zinc(II) sulfide (ZnS) (P6_3mc), initially P63mc, polymorph 1
functional: PBEsol
energy of formation: -0.8 eV per atom
measured: ZnS (F-43m): formation enthalpy = -206.1 kJ/mol

NbMoCN (P3m1)
functional: r2SCAN
remark: doubtful: it includes the strain energy of another functional's geometry
energy of formation: -0.5 eV per atom

sodium lead tin oxide Na2PbSnO4 (P-6m2)
functional: PBEsol
remark: doubtful: it includes the strain energy of another functional's geometry
energy of formation: -1.4 eV per atom

trigonal K3NaCr2O8
functional: r2SCAN
remark: doubtful: it includes the strain energy of another functional's geometry
energy of formation: -2.1 eV per atom

Nb-Fe-Co compound Nb4Fe5Co3 (P6_3/mmc)
functional: PBE
energy of formation: -0.1 eV per atom

Cs2FeCl4 (I4/mmm)
functional: SevenNet-l3i5 (machine-learned potential)
energy of formation: -1.5 eV per atom

dysprosium vanadium indium germanide Dy7V4InGe12 (P4/m)
functional: PBE
energy of formation: -0.5 eV per atom

vanadium niobium carbide VNbC2 (P-6m2)
functional: PBEsol
energy of formation: -0.4 eV per atom

inverse perovskite barium lithium hydride
functional: PBEsol
energy of formation: -0.6 eV per atom

sodium bismuthate(V) (NaBiO3) (R3c)
functional: MACE-MPA-0+D3(BJ) (machine-learned potential)
energy of formation: -1.3 eV per atom

Ti4AlN3 MAX phase
functional: MACE-MPA-0 (machine-learned potential)
energy of formation: -1.5 eV per atom

Ga6SbPTe4 (C2/m)
functional: PBE+D3(BJ)
remark: doubtful: it includes the strain energy of another functional's geometry
energy of formation: -0.2 eV per atom

tin copper oxide SnCuO2 (Cm)
functional: rev-vdW-DF2
energy of formation: -0.9 eV per atom

Cd2SeTe (P-4m2)
functional: PBEsol
energy of formation: -0.5 eV per atom

gold copper indium antimonide Au2CuInSb (P3m1)
functional: PBE
energy of formation: 0.0 eV per atom

rubidium lithium strontium selenide RbLi2SrSe4 (I4mm)
functional: PET-OMat-S (machine-learned potential)
energy of formation: -1.2 eV per atom

hafnium titanium tantalum nitride HfTi2TaN4 (P3m1)
functional: PET-OMAD-S (machine-learned potential)
energy of formation: -1.7 eV per atom

LaBC (I4mm)
functional: PBEsol
energy of formation: 0.2 eV per atom

Pd2GeSi (P4mm)
functional: MS2
energy of formation: -0.4 eV per atom

Ni-In-Sn compound Ni5In4Sn3 (I4mm)
functional: PBE
energy of formation: -0.2 eV per atom

VSiC2 (P6_3mc)
functional: PET-OMAD-S (machine-learned potential)
energy of formation: 0.1 eV per atom

SiGe5P8 (Pm)
functional: PET-OMAD-S (machine-learned potential)
energy of formation: 0.2 eV per atom

potassium bismuth zirconium oxide KBiZr2O6 (C2/m)
functional: r2SCAN+D3(BJ)
energy of formation: -2.7 eV per atom

Ni3Au3Sn2 (Pmm2)
functional: PBEsol
energy of formation: 0.0 eV per atom